DFT results

Task: estimate the r2SCAN+rVV10 result for monoclinic BaSn2O4H2 [No. 11].
Answer: average volume per atom 16.3 Å³/atom
When BaSn2O4H2 (P21) is measured, the volume is 16.62 Å³/atom (diffraction).

Task: estimate the DFT-r2SCAN result for tetragonal In2Rh2Th [No. 129].
Answer: average volume per atom 21.4 Å³/atom

Q: What does r2SCAN+U give for tetragonal MoZrO4 [No. 141]?
A: The average volume per atom is 10.5 Å³/atom.

Q: What does DFT-r2SCAN give for orthorhombic SnZr3N [No. 63]?
A: The average volume per atom is 18.4 Å³/atom.

Q: What does DFT-r2SCAN give for trigonal Hf16H [No. 156] (spin-unpolarized)?
A: The average volume per atom is 21.3 Å³/atom.

Task: estimate the DFT-r2SCAN result for triclinic Cd8CuAg16Si7O32 [No. 1].
Answer: average volume per atom 13.5 Å³/atom

Q: What does r2SCAN+rVV10 give for tetragonal Sn2PbGe [No. 122]?
A: The average volume per atom is 32.8 Å³/atom.

Task: estimate the r2SCAN+U result for orthorhombic Mo3Cr2O12.
Answer: average volume per atom 16.1 Å³/atom

Task: estimate the DFT-r2SCAN result for rhombohedral Co7ZrY [No. 166].
Answer: average volume per atom 13.8 Å³/atom

Task: estimate the vdW-DF3-opt2 result for rhombohedral Tl2O [No. 166].
Answer: average volume per atom 23.3 Å³/atom
In experiments on Tl2O (R-3m), the volume is 22.51 Å³/atom (diffraction).

Q: What does r2SCAN+rVV10 give for tetragonal AgLaOSe [No. 129]?
A: The average volume per atom is 19.7 Å³/atom.

Q: What does r2SCAN+rVV10 give for hexagonal GaCu3 [No. 194]?
A: The average volume per atom is 12.0 Å³/atom.